DFT (PBEsol) predicts that a Pd₂In₃(112̄0) slab in P3̄m1 (6.8 Å thick) (remark: doubtful) has a density of electronic states g(E) within roughly 0.2 eV on either side of the Fermi level of 0.419 states/eV per atom.
DFT (PBEsol) predicts that a Ta₄WC₅(100) slab in C2/m (9.0 Å thick) has a density of electronic states g(E) within roughly 0.2 eV on either side of the Fermi level of 0.414 states/eV per atom.
AM05 gives a SrCa₂Al(110) slab in P4mm (10.9 Å thick) a density of electronic states g(E) within roughly 0.2 eV on either side of the Fermi level of 0.894 states/eV per atom.
DFT (PBEsol) gives a thin (110)-oriented layer of V₃W₆Cr₂ (thickness ≈ 8 Å, indices referred to the ordered cell, Fe substituted for the outermost Cr) a density of electronic states g(E) within roughly 0.2 eV on either side of the Fermi level of 0.864 states/eV per atom, a degree of spin polarisation around EF of 0.18 % and a max. atomic spin moment ms of 2.131 μ_B.
r2SCAN+D3(BJ)-ATM+SOC gives a Sr₄SnP(101) slab in P4/mmm (13.1 Å thick) a density of electronic states g(E) within roughly 0.2 eV on either side of the Fermi level of 0.537 states/eV per atom.
MS-PBEl gives Sc₃SiSe₂ in Immm a density of electronic states g(E) within roughly 0.2 eV on either side of the Fermi level of 0.310 states/eV per atom.
DFT (PBEsol) predicts that a LaRh₂P₂(100) slab in I4/mmm (6.2 Å thick) has a density of electronic states g(E) within roughly 0.2 eV on either side of the Fermi level of 0.856 states/eV per atom.
EV93 predicts that a thin (110)-oriented layer of CaMgY₂ (thickness ≈ 8 Å, indices referred to the ordered cell, Sr substituted for the outermost Ca) has a density of electronic states g(E) within roughly 0.2 eV on either side of the Fermi level of 1.531 states/eV per atom.
PBEsol+SOC gives a Fe₂RhAu(100) slab in I4/mmm (5.7 Å thick) a density of electronic states g(E) within roughly 0.2 eV on either side of the Fermi level of 0.858 states/eV per atom, a max. atomic spin moment ms of 3.089 μ_B and a largest orbital moment magnitude on any atom of 0.073 μ_B.
optPBE-vdW gives a La₆AgIn₅(100) slab in Cmmm (8.2 Å thick) a density of electronic states g(E) within roughly 0.2 eV on either side of the Fermi level of 1.365 states/eV per atom.
vdW-DF2 gives a Rh₅Ni(110) slab in P4/mmm (3.8 Å thick) a density of electronic states g(E) within roughly 0.2 eV on either side of the Fermi level of 2.319 states/eV per atom.
DFT-LDA predicts that a UFeSi(010) slab in Pnma (5.8 Å thick) has a density of electronic states g(E) within roughly 0.2 eV on either side of the Fermi level of 1.844 states/eV per atom.
HSE06 hybrid DFT predicts that an Ag₂ClF₂(001) slab in Fddd (7.1 Å thick) has a density of electronic states g(E) within roughly 0.2 eV on either side of the Fermi level of 0.292 states/eV per atom.
r2SCAN meta-GGA predicts that L21 TaCo₂Al has a density of electronic states g(E) within roughly 0.2 eV on either side of the Fermi level of 0.206 states/eV per atom, an average electron speed at the Fermi level of 4.962 10⁵ m/s, a degree of spin polarisation around EF of 100 % and a max. atomic spin moment ms of 1.167 μ_B. Measurements on it find an ordered moment of 0.75 μB (for Co).
DFT (PBEsol) predicts that a V₄W₅(010) slab in C2/m (4.3 Å thick) has a density of electronic states g(E) within roughly 0.2 eV on either side of the Fermi level of 1.444 states/eV per atom.
BEEF-vdW gives Ti4CuGaN2 in P-6m2 a density of electronic states g(E) within roughly 0.2 eV on either side of the Fermi level of 0.617 states/eV per atom.
HSE12 gives a Zr₃NbC₂N₂(112̄0) slab in R3̄m (8.1 Å thick) a density of electronic states g(E) within roughly 0.2 eV on either side of the Fermi level of 0.233 states/eV per atom.
MGGAC predicts that Sn₂Ge₃C in P3m1 has a density of electronic states g(E) within roughly 0.2 eV on either side of the Fermi level of 0.077 states/eV per atom.
HISS predicts that a LaNiCuSi₂(100) slab in I4̄m2 (8.2 Å thick) has a density of electronic states g(E) within roughly 0.2 eV on either side of the Fermi level of 0.535 states/eV per atom.
r2SCAN+SOC predicts that Ta₃W₂Mo in P2/m has a density of electronic states g(E) within roughly 0.2 eV on either side of the Fermi level of 0.728 states/eV per atom.
r2SCAN meta-GGA gives an IrCoNi₂Al₄(100) slab in I4mm (10.0 Å thick) a density of electronic states g(E) within roughly 0.2 eV on either side of the Fermi level of 0.501 states/eV per atom.
MVS predicts that the (11-20) surface of YHfN2 in R-3m (4.9 Å film) has a density of electronic states g(E) within roughly 0.2 eV on either side of the Fermi level of 0.515 states/eV per atom.
HSEsol gives a HfPd₈Al₂(001) slab in Immm (18.2 Å thick) a density of electronic states g(E) within roughly 0.2 eV on either side of the Fermi level of 0.239 states/eV per atom.
r2SCAN meta-GGA predicts that a BaIrGa₂(101̄0) slab in R3̄m (12.3 Å thick) has a density of electronic states g(E) within roughly 0.2 eV on either side of the Fermi level of 0.524 states/eV per atom.
r2SCAN+SOC gives the (010) surface of W2Si in Fddd (8.4 Å film) a density of electronic states g(E) within roughly 0.2 eV on either side of the Fermi level of 0.651 states/eV per atom.
DFT-LDA predicts that a thin (010)-oriented layer of Hf₂TiIrO₈ (~10 Å thick ({110} of the parent tetragonal lattice), outermost O replaced by S) (remark: doubtful: the smearing may have much effect on the result) has a density of electronic states g(E) within roughly 0.2 eV on either side of the Fermi level of 0.484 states/eV per atom, a degree of spin polarisation around EF of -10.03 % and a max. atomic spin moment ms of 0.194 μ_B.
DFT-LDA predicts that the (10-10) surface of TiMoC2 in R-3m (5.3 Å film) has a density of electronic states g(E) within roughly 0.2 eV on either side of the Fermi level of 0.582 states/eV per atom.
HSE06 hybrid DFT predicts that a PtCuAl(110) slab in F4̄3m (10.2 Å thick) has a density of electronic states g(E) within roughly 0.2 eV on either side of the Fermi level of 0.257 states/eV per atom.
r2SCAN+rVV10 predicts that a Sc₅Si₃(101) slab in I4/mcm (9.5 Å thick) has a density of electronic states g(E) within roughly 0.2 eV on either side of the Fermi level of 0.921 states/eV per atom.
HSE12s predicts that the (110) surface of ZrPd4Zn5 in P4/mmm (4.3 Å film) (remark: doubtful) has a density of electronic states g(E) within roughly 0.2 eV on either side of the Fermi level of 0.505 states/eV per atom.
rev-vdW-DF2 gives an IrNiSi₄(112̄0) slab in R3̄m (3.9 Å thick) a density of electronic states g(E) within roughly 0.2 eV on either side of the Fermi level of 0.447 states/eV per atom.
DFT (PBEsol) predicts that a RuWO₅(100) slab in Pmma (5.8 Å thick) has a density of electronic states g(E) within roughly 0.2 eV on either side of the Fermi level of 0.590 states/eV per atom.